Computed values

Calculations on SrHfO3 (R-3) (+1% biaxial strain in the (0001) plane) with PET-OMAD-S (machine-learned potential) yield a volume of 14.6 Å³/atom.
With PET-OMAD-S+D3(BJ) (machine-learned potential), we obtain for BBr3 (P63/m) (at 3 GPa) a volume of 23.1 Å³/atom. Experimentally, BBr3 (P63/m) at ambient pressure has a volume of 30.65 Å³/atom (diffraction).
With DFT-LDA, we obtain for hexagonal NiSn (P6_3/mmc) a volume of 16.3 Å³/atom. In experiments on it, the volume is 18.18 Å³/atom (diffraction).
Calculations on fcc Al with MEAM (force field) yield a volume of 16.5 Å³/atom. When it is measured, the volume is 16.41 Å³/atom (diffraction).
With SCAN, we obtain for hexagonal ZrCuSn (P-6m2) a volume of 18.6 Å³/atom.
Calculations on tetragonal Rb2MgH4 (I4/mmm) with DFT (PBEsol) yield a volume of 16.9 Å³/atom.
With PET-OMat-S (machine-learned potential), we obtain for rhombohedral InBiS2 (R-3m) a volume of 26.8 Å³/atom.
With r2SCAN+D3(BJ), we obtain for CuBC4N4 (P-43m) (+1.2% biaxial strain in the (111) plane) a volume of 15.6 Å³/atom.